First-principles data

Crystal; Space group; Method; Cell volume per atom [Å³/atom]; measured
YbCaF₄; P4/nmm; r2SCAN meta-GGA; 13.8; -
SnLiP; R3m; r2SCAN meta-GGA; 23.5; -
Na2SO4·H2O; P21; r2SCAN meta-GGA; 13.2; -
ScSr₂AsS₂; I4/mmm; HSE06 hybrid DFT; 24.9; -
Zr₂Y; P6/mmm; DFT (PBEsol); 24.5; -
SbF4; C2; r²SCAN+D4; 16.1; SbF4 (P21/c): volume 15.59 Å³/atom (diffraction)
Sn₆SiO₈; F4̄3m; r²SCAN+rVV10; 18.2; Sn6SiO8 (P63mc): volume 18.77 Å³/atom (diffraction)
Zn₄LiP₃; R3̄m; r2SCAN meta-GGA; 17.4; -
Al₂ThLa₅; Amm2; r2SCAN meta-GGA; 30.5; -
TaRu2Al2; I4/mmm; DFT (PBEsol); 14.3; -
Al₂GaNi₂; P3̄m1; DFT (PBE); 14.0; -
Li₃NaI₄; R3̄m; r²SCAN+rVV10; 28.1; -
Al₃Pd₂Sr; P6/mmm; r2SCAN meta-GGA; 18.8; -
Y3Ni2Rh2Pb13; P4232; r2SCAN meta-GGA; 24.8; -
Cu2SiS3; Imm2; HSE06 hybrid DFT; 17.8; -
BiTl₂Na; Fm3̄m; DFT (PBEsol); 29.0; -
Ni₁₂Lu₂P₇; P6̄; r2SCAN meta-GGA; 12.0; -
CrTeCl; I4₁md; r²SCAN+rVV10; 24.7; -
W₂SnSr₄O₁₂; R3̄; r2SCAN meta-GGA; 13.0; -
RhPt2Bi2Te2; R3m; r²SCAN+rVV10; 24.1; -
Pt₂PaTh; P2₁/c; r2SCAN meta-GGA; 23.6; -
Ca₃LiAsO₆; R3̄c; r2SCAN meta-GGA; 11.4; -
ThO₂HCl; P3m1; HSE06 hybrid DFT; 17.4; -
Pd4CuAl3; Im-3m; DFT (PBEsol); 13.8; -